Calculated properties

| formula | symmetry | case | method | remark | result | experimental value |
|---|---|---|---|---|---|---|
| Co3Li2O6 | Cc | - | r²SCAN+U+rVV10 | - | net moment 0.00 μB/atom | - |
| Ni2CuSi4 | R-3m | - | r2SCAN | - | energy of formation -0.05 eV/atom | - |
| β′-MoO3 | P21/c | (001) surface | r2SCAN | may be polar | surface energy 1.81 J/m2 | - |
| Sb2OS2 | P4/nmm | - | HSE06+D3 | - | volume 19.1 Å³/atom | Sb2OS2 (P-1): volume = 21.36 Å³/atom (diffraction) |
| CaSrSi | Pnma | - | HSE06 | - | energy of formation -0.48 eV/atom | - |
| AlNi4Zr5 | P4/m | - | r2SCAN | - | energy of formation -0.47 eV/atom | - |
| diamond cubic Si | - | - | HSE06 | - | net moment 0.00 μB/atom | - |
| Au3Pr2Sb | Pmm2 | - | r2SCAN | - | ratio of the second-greatest to the greatest of the three principal plasma energies 0.88; share of sunlight that a flat surface absorbs 48 %; transmittance of daylight through a film 200 nm thick 0.00 %; plasmonic quality −ε1/ε2 at 555 nm 0.00; reflectance at 555 nm 47 %; contrast of the reflectance between polarisations at 555 nm 20 points | - |
| Pb2B2O5 | P1 | (111) slab | r²SCAN+rVV10 | may be polar | surface energy 0.76 J/m2 | - |
| MgSr3Si2O8 | C2/c | - | r2SCAN | - | bulk modulus 110 GPa | - |
| CdI2-type GeI2 | P-3m1 | - | r²SCAN+rVV10 | - | net moment 0.00 μB/atom | - |
| Os2Ta2Sr | I4/mmm | (001) slab | r2SCAN | - | surface energy 1.30 J/m2 | - |
| PdHf2 | I4/mmm | spin-orbit: if heavy | Eliashberg theory (on r²SCAN's linear response, with PBEsol's spin-orbit correction) | - | superconducting temperature by isotropic Eliashberg theory in r2SCAN, with any correction for spin-orbit coupling 0.0 K; superconducting temperature by anisotropic Eliashberg theory in r2SCAN, with any correction for spin-orbit coupling 0.1 K; electron-phonon coupling λ in r2SCAN, with any correction for spin-orbit coupling 0.36; logarithmic mean energy of the phonons that couple in r2SCAN, with any correction for spin-orbit coupling 10.9 meV; Sommerfeld coefficient γ in r2SCAN, with any correction for spin-orbit coupling 5.37 mJ/(mol K²); product of λ and the phonons' mean square energy 56.5 meV² | - |
| Ca2GeV2O8 | C2/m | - | r²SCAN+U | - | bulk modulus 136 GPa | - |
| CaSr4O5 | R-3m | temperature: 600 | Boltzmann equation in r²SCAN | - | mean lattice thermal conductivity in r2SCAN at 600 K 3.5 W/(m K); lattice thermal conductivity in its worst direction at 600 K by the Boltzmann equation in r2SCAN 3.29 W/(m K); ratio of the best direction's lattice thermal conductivity to the worst's at 600 K by the Boltzmann equation in r2SCAN 1.09; mean width of the phonons, as a share of their frequency, at 600 K by the Boltzmann equation in r2SCAN 6.77 %; share of the lattice thermal conductivity that is tunnelling between modes at 600 K by the Boltzmann equation in r2SCAN 11.91 % | - |
| Zr3O | R-3c | - | r²SCAN, intrinsic part, bands filled at 300 K | - | spin Hall conductivity in r2SCAN -103 ħ/e S/cm | - |